Within DFT (r2SCAN), Co3Rh [P63/mmc] is found to have a volumetric mass density of 9.97 g cm⁻³, a formation energy with respect to competing phases of 11 meV/atom, an E_coh of 4.90 eV atom⁻¹ and a DOS(EF) of 0.71 per eV per atom.
Within DFT (PBE), monoclinic BaBiBS4 [C2/m, monoclinic] is found to have an enthalpy of formation of -1.0 eV atom⁻¹.
Within DFT (r2SCAN), Lu2RhAu3In2 [P-4m2] is found to have an average volume per atom of 20 Å³/atom.
tetragonal Ni2Be3 [I4/mmm, tetragonal] was studied in DFT (r2SCAN), where its incompressibility equals 181 GPa.
Within r2SCAN+rVV10, orthorhombic LiNbN2 [Fdd2, orthorhombic] is found to have an average volume per atom of 10 Å³/atom.
Within r2SCAN+rVV10, Cs4CuHgO4 [C2/c] is found to have an average volume per atom of 27 Å³/atom.
Within r2SCAN+rVV10, orthorhombic Ba2YInSe5 [Cmc2_1, orthorhombic] is found to have an average volume per atom of 30 Å³/atom. In the lab, it shows a volume of 29.37 Å³/atom (153 K, diffraction).
Within DFT (r2SCAN), rhombohedral MgCrNb2O6 [R3, rhombohedral] is found to have a maximum on-site magnetic moment of 2.39 Bohr magnetons and a saturation magnetization of 0.00 T.
Within DFT (r2SCAN), cubic calcium carbide [Pa-3, cubic] is found to have an average volume per atom of 17 Å³/atom. When CaC2 (P-1) is measured, the volume is 16.32 Å³/atom (diffraction).
Within r2SCAN+rVV10, orthorhombic Mn2InO4 [Imma, orthorhombic] is found to have a magnetic moment per atom of 0.0 Bohr magnetons per atom.
tetragonal Pd3Zn4 [I4/mmm, tetragonal] was studied in derived from the RPA on formation and cohesion (on PBEsol's orbitals), where its compound E_f per Zn atom (RPA) equals -0.95 eV.
Within DFT (PBE), tetragonal Cs3CdBr5 [I4/mcm, tetragonal] is found to have a theoretical lowest direct bandgap of 3.07 eV.